rhombohedral ordered Hf0.75Zr0.25S2 in R-3m, uniaxial [1-100] strain of +3.6%, laterally clamped by HSE06+D3 => computed min. direct gap 1.920 eV, reciprocal of the direction-averaged inverse hole effective mass 0.845 m0, uniaxial stress (tension positive) 4.690 GPa
triclinic C6H12Te2 in P-1 by HSE06+D3(BJ) => computed min. direct gap 1.824 eV, reciprocal of the direction-averaged inverse hole effective mass 1.776 m0
trigonal As6 Ga1 In5 in P3m1 by HSE06+D3(BJ) => computed min. direct gap 0.339 eV
monoclinic C2 I4 O2 Pt2 in C2/c by r2SCAN0 => computed min. direct gap 3.619 eV
SnInBiTe4, sheet by GW (G0W0 from PBE) => computed min. direct gap 1.050 eV
tetragonal P4 Pt4 Zr3 in I-42m by r2SCAN+D3(BJ) => computed min. direct gap 0.882 eV
orthorhombic O5 Ta2 in Cmmm, shear strain of +1.8% between the [001] and [100] directions by vdW-DF3-opt1 => computed min. direct gap 2.794 eV; vs experiment: unstrained O5 Ta2 (Amm2): band gap 4.0 eV (powder, diffuse reflectance)
monoclinic Au1 O6 Sb3 in P2/m, keeping the AuBi3O6 lattice by TM => computed min. direct gap 0.885 eV